DFT results

Calculations on orthorhombic BNTi2 (space group Cmcm) with r2SCAN+rVV10 yield a highest Γ-point phonon frequency without LO–TO splitting of 804 1/cm and a position of the strongest Raman peak between 700 and 1400 cm⁻¹ of 804 1/cm.

With r2SCAN, from the Fermi surface, we obtain for tetragonal HfScSn (space group P4/nmm) an average plasma frequency of 2.82 eV.

When SrV2O6 (Pnma) is measured, the volume is 12.49 Å³/atom (diffraction). Calculations on orthorhombic strontium metavanadate (space group Pnma) with r2SCAN+U yield a cell volume per atom of 12.5 Å3/atom.

Calculations on orthorhombic SbSc3Te2 (space group Immm) with derived from Eliashberg theory (on r2SCAN's linear response, with PBEsol's spin-orbit correction) yield a pair-breaking current density in the absence of defects of 1.11 MA/cm².

With full matrix elements in PBEsol, on HSE06's bands, we obtain for rhombohedral O3SbTl (space group R-3) a mobility of holes computed using the full matrix elements of 22 cm²/Vs.

With r²SCAN, we obtain for orthorhombic GePtSm (space group Pnma) a crystallographic density Dx of 11.48 g/cc, a formation energy ΔEcp relative to the most competing phases of 16 meV atom⁻¹ and a DOS(EF) of 0.46 per eV per atom.

With r2SCAN+U, we obtain for monoclinic K4Ni3O6 (space group C2/m) (spin-unpolarized) a cell volume per atom of 16.2 Å3/atom.

Calculations on rhombohedral PaSc (space group R-3m) with r2SCAN+rVV10 yield an E_f of 0.14 eV atom⁻¹.